According to HSE06+D3(BJ), WZ InAs (10-10) (11.2 Å film) has an ionization potential of 5.2 eV. Experiment gives InAs (F-43m) an ionisation energy of 5.42 eV.

At the r²SCAN level, a tellurium-for-arsenic substitution (site 1 of 4) in As4 In5 P1 [No. 8] (1 in 12) (remark: doubtful: it includes the strain energy of another functional's geometry) shows a substitution energy E_sub of 0.5 eV.

At the r²SCAN level, a tin-for-indium substitution (site 2 of 2) in bixbyite In2O3 [No. 206] (1 in 16) shows a calculated widest gap in the density of states around E_F of 1.526 eV and a calculated HOMO-LUMO gap of 0.000 eV. Experiment gives In2O3 (Ia-3) an optical gap of 3.75 eV (direct, undoped).

At the PBE0 level, zinc-blende GaSb shows a calculated bandgap energy of 1.3 eV. Measurements on GaSb (F-43m) find a band gap of 0.68 eV (300 K).

At the PET-OMat-S (machine-learned potential) level, Al4 Ni1 Pt2 Ru1 [No. 47] shows a compression modulus of 182 GPa.

According to GGA-PBE, the (100) surface of WVO4 [Cmmm] (13.3 Å film) has an average DOS within approximately ±0.2 eV of the Fermi level of 0.390 states/eV per atom, a spin polarization P close to the Fermi level of 51.27 % and a largest atomic spin magnetic moment of 1.257 μ_B.

According to PET-OMat-S (machine-learned potential), Ru3 Sc2 Ti1 [No. 164] has a mean atomic volume of 16 Å3/atom.

At the GGA-PBEsol level, an oxygen-for-nitrogen substitution (site 4 of 4) in Ge1 N4 Si2 [No. 9] (1 in 16) shows a substitution energy E_sub of 0.6 eV.

At the PET-OMAD-S (machine-learned potential) level, C1 N2 Nb4 [No. 139] (remark: without LO-TO splitting) shows a highest phonon wavenumber at q = 0 (without LO–TO splitting) of 696 cm⁻¹.

According to PET-OMat-S (machine-learned potential), Al1 As2 In1 [No. 156] has a mean atomic volume of 26 Å3/atom.

At the PET-MAD-S 1.6 (machine-learned potential) level, Rh1 Si1 [No. 14] shows a mean atomic volume of 13 Å3/atom. Experimentally, Rh1 Si1 (P21/c) has a volume of 13.04 Å³/atom (diffraction).

According to GGA-PBEsol, ilmenite MgSnO3 (11-20) (7.9 Å film) has a surface formation energy of 1.6 J/m^2.

According to GGA-PBEsol, a neutral nitrogen interstitial in Hf1 Si6 Ta2 [No. 21] (36-atom cell) has an average DOS within approximately ±0.4 eV of the Fermi level of 0.277 states/eV per atom.

At the rev-vdW-DF2 level, an isolated sheet of B1 N1 [No. 187] (4 layers) (remark: doubtful) shows an ionization potential of 6.0 eV.

According to HSEsol, Se8 Sn3 Zr1 [No. 164] has a calculated bandgap energy of 0.7 eV.

At the optB88-vdW level, the (001) surface of MnP-type PtGe [Pnma] (9.1 Å film) (remark: doubtful: it includes the strain energy of another functional's geometry) shows a surface formation energy of 1.2 J/m^2.

According to GGA-PBEsol, a cadmium-for-gallium substitution in chalcopyrite LiGaTe2 [No. 122] (1 in 10) has a substitution energy E_sub of 0.9 eV.

According to GGA-PBEsol, an oxygen-for-nitrogen substitution (next to 2 Cr and 4 Hf) in Cr1 Hf4 N5 [No. 87] (1 in 15) has an average DOS within approximately ±0.4 eV of the Fermi level of 0.393 states/eV per atom, a spin polarization P close to the Fermi level of 12.19 %, a total magnetization of the cell of 5.461 μ_B and a largest atomic spin magnetic moment of 1.971 μ_B.

According to MACE-MPA-0 (machine-learned potential), L10 AgAu [P4/mmm] has a ΔH_mix from the Fm-3m end members Au and Ag of -56.11 meV/atom.

At the optB88-vdW level, an isolated sheet of β-ZrNCl (1 layer) shows a m_e* of 0.57 m_0.

At the GGA-PBEsol level, a neutral vacancy on the phosphorus sublattice in zinc-blende AlP [No. 216] (54-atom cell) (remark: doubtful) shows a total magnetization of the cell of 0.926 μ_B.

At the PBE0@PBE level, As1 S1 Sb1 Te2 [No. 160] shows a calculated bandgap energy of 0.8 eV.

According to rev-vdW-DF2, a tantalum-for-titanium substitution (site 2 of 2) in Si8 Ti3 V1 [No. 21] (1 in 6) has an average DOS within approximately ±0.4 eV of the Fermi level of 0.313 states/eV per atom.

At the r²SCAN level, Al1 F8 Sc1 Tl2 [No. 139] shows a directionally averaged hole effective mass (harmonic mean) of 1.503 m_0.

According to GGA-PBEsol, VW2CN2 [Amm2] has a mean atomic volume of 10 Å3/atom.

According to r²SCAN, Mg4 O5 Zn1 (100) [No. 12] (12.9 Å film) has a surface formation energy of 3.3 J/m^2.

At the DFT-LDA level, neutral interstitial titanium in Ge1 Mg2 O6 Ti1 [No. 146] (40-atom cell) shows a calculated widest gap in the density of states around E_F of 2.299 eV and a calculated HOMO-LUMO gap of 0.000 eV.

At the GGA-PBE level, Al1 Ge1 Na1 (100) [No. 129] (10.5 Å film) shows a surface formation energy of 0.5 J/m^2.

According to GGA-PBEsol, O4 Si1 Ti1 (100) [No. 12] (8.9 Å film) has a surface formation energy of 1.1 J/m^2.

At the DFT-LDA level, Co1 Mn1 Sb2 V2 (11-20) [No. 160] (8.3 Å film) (remark: doubtful: the gap is so narrow that the bands may be crossed or inverted) shows a calculated bandgap energy of 0.0 eV.

At the GGA-PBEsol level, hcp Sc (10-10) (8.6 Å film) shows a vacuum work function of 3.6 eV. As measured, Sc (hcp, P63/mmc) has a work function of 3.5 eV.

At the GGA-PBEsol level, a neutral H interstitial in SnSi4Ge5 [I-4] (40-atom cell) shows a maximum host-atom displacement of 0.503 angstrom.